{"formula": "RbHgSbSe3", "sg": "P21/c", "case": "(001) surface, ending in Sb over Se, from the bulk band edges", "xc": "r2SCAN+rVV10", "electron affinity [eV]": 3.23}
{"formula": "IGZO (InGaZnO₄)", "sg": "P2/m, monoclinic", "case": "substitutional Al impurity at the Ga site neighboring a substitutional Mg impurity at the Zn site, compositionally ordered alloy", "xc": "PBE0", "binding energy (positive if they attract) (Al_Ga(0) + Mg_Zn(0) → Al_Ga–Mg_Zn(0)) [eV]": 0.01}
{"formula": "strontium azide (Sr(N₃)₂)", "sg": "Fddd, orthorhombic", "case": "(010) facet, 2 N termination above SrN₂", "xc": "r²SCAN", "filled surface states above valence top [eV]": 0.37, "tensile surface stress averaged over directions [N/m]": -0.2}
{"formula": "Ca₀.₅Y₀.₅PtGe₂", "sg": "Immm, orthorhombic", "case": "random-alloy phase", "xc": "r²SCAN", "mixing energy [meV/atom]": -2.9, "interaction parameter [eV per shared site]": -0.046, "density [g/cm³]": 8.62, "volume above Vegard's law [%]": 0.0}
{"formula": "Ga₃O₃(PO₄)", "sg": "R3m, rhombohedral", "case": "substitutional Mg impurity at the Ga site", "xc": "DD-RSH-CAM", "remark": "further charges may be stable", "transition level above valence band (0/-1) [eV]": 2.77, "transition level below conduction band (0/-1) [eV]": 4.66}
{"formula": "In₂VO₅", "sg": "Pna2₁, orthorhombic", "xc": "r2SCAN+U", "volume [Å³ per atom]": 11.7, "measured": "In2VO5 (Pnma): volume 11.62 Å³/atom (diffraction)"}
{"formula": "HZO (HfZrO₄)", "sg": "P1̄, triclinic", "case": "Hf-site vacancy", "xc": "r2SCAN with HSE06 band edges", "remark": "further charges may be stable", "transition level above valence band (0/-3) [eV]": 1.83, "transition level below conduction band (0/-3) [eV]": 3.55, "transition level above valence band (-3/-4) [eV]": 1.99, "transition level below conduction band (-3/-4) [eV]": 3.39}
{"formula": "Cd₂ZnTe₃", "sg": "Cc, monoclinic", "case": "Cd-site vacancy, 4a site (0, 0.08, 0), most favorable growth conditions for the defect", "xc": "r2SCAN+rVV10 with HSE06 band edges", "remark": "further charges may be stable", "formation energy with Fermi level at valence band top (charge +2) [eV]": 1.94, "formation energy with Fermi level at valence band top (charge +1) [eV]": 2.02, "formation energy with Fermi level at valence band top (charge 0) [eV]": 1.97, "formation energy with Fermi level at valence band top (charge -2) [eV]": 2.65}